When cubic aluminium arsenide is calculated with PBE0, the calculated widest gap near the Fermi level is 2.784 eV and the calculated gap between filled and empty levels is 2.784 eV. Experimentally, it has a band gap of 2.17 eV (298 K).
When a neutral Si-site vacancy (next to 3 Ge and 1 Si) in ordered Ge0.25Si0.75 (space group R3m, no. 160) (28-atom simulation cell) is calculated with HSEsol, the calculated widest gap near the Fermi level is 0.501 eV and the calculated gap between filled and empty levels is 0.000 eV.
We ran PBE on a neutral N vacancy (site 1 of 2) in beta-Ge3N4 (space group P63/m) (28-atom cell) and found that its calculated widest gap near the Fermi level is 1.297 eV and its calculated gap between filled and empty levels is 0.000 eV.
When the neutral Hf self-interstitial in tetragonal hafnium(IV) oxide (24-atom simulation cell) is calculated with HSE06@PBE, the calculated widest gap near the Fermi level is 3.033 eV and the calculated gap between filled and empty levels is 1.626 eV. Experiment gives undoped HfO2 (phase not stated) a band gap of 5.65 eV (300 K).
We ran AM05 on a Pb-on-Al substitution in α-lithium aluminium oxide (biaxial ε_∥ = -0.75% in (0001) ({111} in cubic indices), 1/7 substitution) and found that its calculated widest gap near the Fermi level is 3.108 eV and its calculated gap between filled and empty levels is 0.053 eV.
When a sheet of MoSSe is calculated with HSEsol, the calculated widest gap near the Fermi level is 2.115 eV and the calculated gap between filled and empty levels is 2.115 eV.
We ran LDA on neutral H at an interstitial site in zinc monoselenide (space group P6422, no. 181) (24-atom simulation cell) and found that its calculated widest gap near the Fermi level is 0.633 eV and its calculated gap between filled and empty levels is 0.000 eV. In experiments on undoped ZnSe (F-43m), the band gap is 2.58 eV (298 K, direct).
We ran RPBE on a Sb-on-Si substitution in beta-NaFeO2-type magnesium silicon nitride (1 out of 8) and found that its calculated widest gap near the Fermi level is 2.620 eV and its calculated gap between filled and empty levels is 0.000 eV. When undoped MgSiN2 (wurtzite-type superstructure, orthorhombic, Pna21) is measured, the band gap is 5.6 eV (powder, X-ray absorption and emission spectroscopy).
When ordered Sn0.75Ge0.25O2 (space group Immm, no. 71) is calculated with PBE+D3, the calculated widest gap near the Fermi level is 1.042 eV and the calculated gap between filled and empty levels is 1.042 eV.
We ran rev-vdW-DF2 on a neutral S-on-Se antisite (site 4 of 7) in Mo4SSe7 (space group Pm) (24-atom cell) and found that its calculated widest gap near the Fermi level is 0.812 eV and its calculated gap between filled and empty levels is 0.812 eV.
We ran HSEsol on CuY2KS4 (space group Cmcm, no. 63) and found that its calculated widest gap near the Fermi level is 1.817 eV and its calculated gap between filled and empty levels is 1.817 eV.
When a neutral N-site vacancy (site 2 of 2) in orthorhombic magnesium germanium nitride (32-atom simulation cell) is calculated with PBEsol, the calculated widest gap near the Fermi level is 1.554 eV and the calculated gap between filled and empty levels is 0.120 eV. In experiments on MgGeN2 (Pna21), the band gap is 4.28 eV (film, optical transmittance).
We ran PBE0@PBE on paraelectric SbSI (space group Pnma) and found that its calculated widest gap near the Fermi level is 2.952 eV and its calculated gap between filled and empty levels is 2.952 eV. In experiments on it, the band gap is 1.9 eV (powder, room-temperature diffuse reflectance).
We ran LDA on a P-on-Te substitution in MoSeTe (space group P-6m2, no. 187) (1 out of 8) and found that its calculated widest gap near the Fermi level is 0.467 eV and its calculated gap between filled and empty levels is 0.000 eV.
When a neutral F interstitial in Li2TaNbO6 (space group R3) (40-atom cell) is calculated with RPBE, the calculated widest gap near the Fermi level is 3.215 eV and the calculated gap between filled and empty levels is 0.000 eV.
We ran PBE on a neutral Cd interstitial in wurtzite CdTe (space group P63mc) (36-atom cell) and found that its calculated widest gap near the Fermi level is 0.323 eV and its calculated gap between filled and empty levels is 0.248 eV. Measurements on CdTe (P63mc) find a band gap of 1.47 eV (film, UV-Vis absorption).